When Rb2MgHF3 (space group #71) is calculated with HSE06 hybrid DFT, the volume is 16.6 Å³/atom. We ran r2SCAN meta-GGA on CsRbO (space group R3m) (remark: doubtful: it relaxed to a cell whose proportions differ from the given one's by over 8%) and found that its volume is 31.6 Å³/atom. When Ni3Si4 (space group #166) is calculated with r2SCAN meta-GGA, the volume is 12.8 Å³/atom. When Ti2Ru3Sb2 (space group #160) is calculated with DFT (PBEsol), the volume is 16.5 Å³/atom. Experimentally, CuC4N2H4Cl2 (C2/m) has a volume of 11.66 Å³/atom (293 K, diffraction). We ran rVV10 on CuC4N2H4Cl2 (space group #12) and found that its volume is 11.5 Å³/atom. We ran DFT (PBEsol) on La2Pt6Zn (space group #164) and found that its volume is 18.5 Å³/atom. When Ti5O (space group C2/c) is calculated with r2SCAN meta-GGA, the volume is 14.9 Å³/atom. We ran DFT (PBEsol) on Y3ScGe8 (space group #21) and found that its volume is 20.7 Å³/atom. We ran HSE06 hybrid DFT on Cs2TaBrCl3I2 (space group #42) and found that its volume is 38.7 Å³/atom. When Si3GeO8 (space group #81) is calculated with HSE06 hybrid DFT, the volume is 15.6 Å³/atom. We ran DFT-LDA on ZrSn3O8 (space group #121) and found that its volume is 11.1 Å³/atom. We ran r2SCAN+SOC on NbW4Mo (space group C2/m) and found that its volume is 16.2 Å³/atom. We ran r2SCAN+SOC on SrGaBi (space group #62) and found that its volume is 32.3 Å³/atom. We ran DFT (PBEsol) on Pd2Au7 (space group #162) and found that its volume is 16.7 Å³/atom. When Al2VO5 (space group #63) is calculated with r2SCAN meta-GGA, the volume is 10.0 Å³/atom. We ran r2SCAN meta-GGA on HfMoSi4 (space group P4/mmm) and found that its volume is 14.6 Å³/atom.